Calculated properties

## TiZrHf2O8 in No. 3, under uniaxial strain of +1.6% in the [001] direction, other dimensions fixed
HSE06 results
calculated band gap: 4.5 eV

## NbC2 in No. 191
PBEsol results
lowest optical phonon at the zone centre (negative if imaginary): -619.8 cm⁻¹

## Ni2PdRuSi4 in No. 6, uniaxial strain ∥ [010]: +0.75%
PBEsol results
volume: 13 Å³/atom

## Mo4WTaP6 in No. 25, biaxially strained by +0.8% in the (010) plane
PBEsol results
longest distance from P to its first shell of neighbours: 2.496 Å
strain normal to the (010) plane: -0.522 %

## TiTa5C3Si3 in No. 8
PBEsol results
calculated band gap: 0.0 eV

## GeBi3SbS7 in No. 156
rev-vdW-DF2 results
hole mass (harmonic mean over directions): 0.322 m_e

## PdCo2Fe2 in No. 107
EAM (force field) results
remark: doubtful: it relaxed to a cell whose proportions differ from the given one's by over 8%
volume: 12 Å³/atom

## TaCrN2 in No. 123, AFM stacking of FM (001) layers
PBE results
calculated band gap: 0.0 eV

## TlAgZrMg in No. 216
LDA results
density of states at the Fermi level: 0.405 states/eV per atom
mean Fermi velocity: 4.454 10⁵ m/s

## In3Au3Ti2 in No. 38, under 6 GPa pressure
PBEsol results
volume: 17 Å³/atom

## In4AlGaSe3S3 in Cm, +2% biaxial strain in the (001) plane
PBE+D3(BJ) results
calculated band gap: 1.0 eV

## Ru3CoGeSi3 in No. 6
PET-OMat-S (machine-learned potential) results
remark: without LO-TO splitting
top optical phonon: 428 cm-1

## Pd2FeMn in No. 119
PBE results
remark: not the ground state
volume: 14 Å³/atom

## K2Te in No. 194
GW (G0W0@PBE) results
calculated band gap: 3.0 eV

## AlYO3 in No. 167, biaxially strained by +2.25% in the (0001) plane
HSE06@PBE results
calculated smallest direct gap: 6.689 eV

## MoWS2Se2 in No. 156, ε_biax = +4.5% in the (0001) plane, all other strains zero
PBE+D3(BJ) results
lowest optical phonon at the zone centre (negative if imaginary): 24.68 cm⁻¹

## CuLu3S3Te2 in No. 189, biaxially strained by +3% in the (10-10) plane
LDA results
volume: 34 Å³/atom

## ZrHfGe4Si2O16 in No. 12, biaxially strained by -1.5% in the (001) plane
PET-MAD-S 1.6 (machine-learned potential) results
volume: 10 Å³/atom

## TiSiC2 in No. 156, biaxially strained by -1% in the (0001) plane
LDA results
remark: doubtful
static permittivity: 20

## Mn in No. 229
r2SCAN results
remark: not the ground state
net moment: 1.1 μB/atom

## ZrSnO3 in No. 160
HSE06 results
calculated band gap: 3.7 eV

## Pt3NbSe8 in No. 10
PBE+D3(BJ) results
volume: 21 Å³/atom

## TaLaPb2O6 in No. 12
PBEsol results
volume: 15 Å³/atom

## SnHf4GeSi2O16 in No. 115, uniaxial strain ∥ [001]: -1.6%
PBEsol results
mean transverse strain: 0.502 %

## TaHfO4 in No. 65
MACE-MPA-0 (machine-learned potential) results
elastic Debye temperature: 376.7 K

## Zr7P4O8 in No. 2
PBEsol results
calculated smallest direct gap: 0.779 eV

## ordered In0.25Ga0.75S in No. 156
PBE+D3(BJ) results
energy of formation: -0.7 eV/atom

## Mg2BaP2 in No. 164, biaxially strained by +2.4% in the (10-10) plane
AM05 results
energy relative to the unstrained cell: 9.658 meV/atom
mean in-plane stress, positive in tension: 2.502 GPa

## 4H-SiC in No. 186, biaxially strained by -2.4% in the (0001) plane
PBE results
lowest optical phonon at the zone centre (negative if imaginary): 190.0 cm⁻¹
mean electronic relative permittivity: 7.048
expt.: unstrained SiC (4H, P63mc): electronic permittivity 6.78 (along c)

## TiWAl2 in Pmmm, +6.75% shear strain between [001] and [010]
r2SCAN results
mean distance to the nearest neighbour: 2.708 Å
shortest distance from Ti to its first shell of neighbours: 2.731 Å
longest distance from Ti to its first shell of neighbours: 2.916 Å

## Ag2CeSi2 in No. 139
PET-OMat-S (machine-learned potential) results
volume: 19 Å³/atom
expt.: volume 19.19 Å³/atom (diffraction)

## MnPt6Si in P4/mmm
MACE-MPA-0 (machine-learned potential) results
remark: not the ground state
energy of formation: -0.3 eV/atom